ordered Hf0.5Zr0.5C (R-3m, #166), +2% equibiaxial strain in (0001) by PET-MAD-S 1.6 (machine-learned potential) → volume per atom 13 Å³ per atom
HfSiO4 (I41md) by MACE-MPA-0 (machine-learned potential) → volume per atom 10 Å³ per atom [lab value: HfSiO4 (I41/amd): volume = 10.73 Å³/atom (diffraction)]